Simulation summary

Task: estimate the r²SCAN result for W3Sr [No. 129].
Answer: E_form 0.1 eV/atom

Task: estimate the GGA-PBEsol result for L10 RhMn.
Answer: net magnetic moment μ 0.0 Bohr magnetons per atom

Q: What does r²SCAN+rVV10 give for LaCCl [No. 12]?
A: The net magnetic moment μ is 0.0 Bohr magnetons per atom.

Task: estimate the r²SCAN+rVV10 result for IrBi2O5 [No. 12].
Answer: atomic volume 14 Å^3/atom

Q: What does HSE give for BiAuKRb [No. 40]?
A: The calculated VBM–CBM gap is 1.5 eV.

Q: What does GGA-PBEsol give for L21 SnZrNi2 (compare: mixture)?
A: The volume V from the PBE functional revised for solids (PBEsol) is 15.10 Å^3/atom and the PBEsol formation energy is -0.549 eV/atom.
As measured, SnZrNi2 (Fm-3m) has a volume of 15.38 Å³/atom (diffraction).

Q: What does r²SCAN give for the (103) face of Co2KS2 [No. 139]?
A: The WF is 3.6 eV.

Task: estimate the r²SCAN result for Ta2Hf3Mg2N8H2 [No. 164].
Answer: atomic volume 10 Å^3/atom

Q: What does r²SCAN+rVV10 give for BiMg3Li2SbTe [No. 156]?
A: The atomic volume is 27 Å^3/atom.

Q: What does r²SCAN+U+rVV10 give for CrTiF8 [P-1]?
A: The calculated minimum direct band gap is 1.45 eV.

Q: What does r²SCAN give for NbSnBaN3 [No. 14]?
A: The calculated minimum direct band gap is 0.78 eV.

Q: What does r²SCAN give for SrY2S2F4 [I4/mmm]?
A: The G is 56 GPa and the elastic modulus is 141 GPa.